[TPSS] Fe6PtNi (space group P4/mmm), +2% biaxial strain in the (001) plane: calculated energy gap = 0.00 eV
[DFT-LDA] La2TiRuO6 (space group P4/mmm): formation energy from the elements = -3.08 eV per atom
[WC] B1 zirconium nitride, +2% uniaxial deformation along [111]: electronic density of states near the Fermi level (within about 0.2 eV) = 0.327 states/eV per atom, mean Fermi velocity ⟨vF⟩ = 10.11 10⁵ m/s
[DFT (PBEsol)] TaNbW2 (space group C2/m), ordered, space group C2/m, 67% unlike pairs: calculated density = 16.14 g/cm3, ⟨dNN⟩ = 2.751 Å, a = 5.571 Å, b lattice parameter = 9.078 Å, c lattice constant = 5.538 Å, cell angle beta (conventional cell) = 109.5 degrees
[MACE-MPA-0 (machine-learned potential)] BaSrNb2O6 (space group P4/mmm): C44 = 54.16 GPa, Poisson's ratio (Hill) = 0.306, longitudinal sound velocity vl (polycrystalline) = 6.554 km/s, vt (polycrystal) = 3.465 km/s, elastic Debye temperature θD = 479.2 K
[PBE+U] Eu2Y4Ag5Ga17 (space group C2/m): cell volume per atom = 19.9 A^3/atom
[DFT-LDA] InB5As6 (space group Amm2): formation energy from the elements = 0.61 eV per atom
[GW (G0W0 from PBEsol)] 4H-silicon carbide, (11-20)-plane biaxial strain: -1%: calculated energy gap = 3.00 eV; vs lab value: unstrained SiC (4H, P63mc): band gap 3.2 eV (300 K)
[PET-MAD-S 1.6+D3(BJ) (machine-learned potential)] Sr2AlBiO6 (space group Fm-3m): cell volume per atom = 12.4 A^3/atom
[DFT (PBEsol)] LaAlH6 (space group R-3m), -0.5% biaxial strain in the (0001) plane (remark: without LO-TO splitting): highest-frequency Γ mode without LO–TO splitting = 1633 cm-1
[r2SCAN meta-GGA] Pd5B (space group I4/mmm) (remark: doubtful: it includes the strain energy of another functional's geometry): formation energy from the elements = -0.08 eV per atom
[DFT (PBEsol)] SnGeSc2Sb2S8 (space group C222), (001)-plane biaxial strain: +1.5%: E(ε) − E(0) = 2.868 meV atom⁻¹, average of the two in-plane principal stresses (tension taken as positive) = 1.436 GPa
[B3LYP] Ba2ScTaO6 (space group Pmm2), -1.5% uniaxial deformation along [100]: calculated minimum vertical band gap = 3.290 eV; vs lab value: unstrained Ba2ScTaO6 (Fm-3m): band gap 4.66 eV (powder, diffuse reflectance)
[PBE+D3(BJ)] WMoS2Se2 (space group P-6m2), +1% biaxial strain in the (0001) plane (remark: without LO-TO splitting): highest-frequency Γ mode without LO–TO splitting = 450 cm-1
[MACE-MPA-0 (machine-learned potential)] Pd5Co3Ni2 (space group Cmmm): cell volume per atom = 13.4 A^3/atom
[DFT (PBEsol)] tin dioxide (space group P42/nmc) (remark: doubtful: the cell is unstable against strain in DFT): C11 = 274.1 GPa, C12 = 249.6 GPa, C13 = 75.93 GPa, C33 = 211.3 GPa, C44 = -16.16 GPa
[MACE-MPA-0 (machine-learned potential)] Ta2NbC3 (space group P-3m1): cell volume per atom = 11.3 A^3/atom
[DFT (PBE)] Y2CdTe4 (space group Fd-3m), at 1.5 GPa: calculated energy gap = 0.00 eV
[r2SCAN meta-GGA] silver carbonate (space group C2/m), under an applied pressure of 5 GPa (remark: doubtful): hole conductivity effective mass (directional harmonic mean) = 1.555 m_0
[GFN1-xTB (tight binding)] C (space group Fd-3m), at 12 GPa: cell volume per atom = 5.4 A^3/atom; vs lab value: C (Fd-3m) at ambient pressure: volume 5.67 Å³/atom (293 K, diffraction)
[DFT (PBEsol)] lanthanum scandate (space group P3m1): cell volume per atom = 13.4 A^3/atom; vs lab value: LaScO3 (Pnma): volume 13.31 Å³/atom (diffraction)
[DFT (PBE)] NiAs-type MnSe (space group P63/mmc), -1% uniaxial strain along [1-100]: average strain perpendicular to the loading direction = 0.248 %
[DFT-LDA] Li2SnMoO6 (space group R-3), (0001)-plane biaxial strain: -3% (remark: without LO-TO splitting): highest-frequency Γ mode without LO–TO splitting = 865 cm-1
[DFT (PBE)] Cd3Hg2Zn2Te7 (space group R3m), +2.25% (0001) biaxial strain, out-of-plane dimension fixed: E(ε) − E(0) = 8.108 meV atom⁻¹, average of the two in-plane principal stresses (tension taken as positive) = 1.703 GPa
[DFT (PBE)] GeHf2O6 (space group C222), +0.5% biaxial strain in the (100) plane: cell volume per atom = 22.3 A^3/atom
[HSE06@PBE] AgHF2 (space group R-3m), at 12 GPa: calculated energy gap = 3.33 eV
[DFT (PBEsol)] Nb4MnS8 (space group P63/mmc) (remark: not the ground state): net magnetic moment μ = 0.25 μ_B/atom; vs lab value: net moment 0.323 μB/atom (at 2 K, by magnetometry, on a single crystal)
[DFT (PBE)] Y2SeTe2 (space group P-6m2): ε∞ (isotropic average) = 7.460, n_avg (long-wavelength limit, mean over directions) = 2.731
[GFN1-xTB (tight binding)] lead selenide, nanosheet, isotropic in-plane strain of -1.2%: E(ε) − E(0) = 3.862 meV atom⁻¹, average in-plane stress (tensile positive) = -1.239 N/m
[MACE-MPA-0 (machine-learned potential)] ruthenium disulfide (space group P63/mmc) (remark: doubtful: it includes the strain energy of another functional's geometry): energy difference ΔE vs. the pyrite-type (Pa-3) polymorph = 355.1 meV atom⁻¹
[DFT (PBE)] TiTaAl2 (space group P3m1), (0001)-plane biaxial strain: -1.2%: E(ε) − E(0) = 4.438 meV atom⁻¹, average of the two in-plane principal stresses (tension taken as positive) = -3.172 GPa
[PBE+D3(BJ)] W3MoS8 (space group Imm2), +2% biaxial strain in the (010) plane: hole conductivity effective mass (directional harmonic mean) = 0.597 m_0, E(ε) − E(0) = 12.05 meV atom⁻¹, average of the two in-plane principal stresses (tension taken as positive) = 5.534 GPa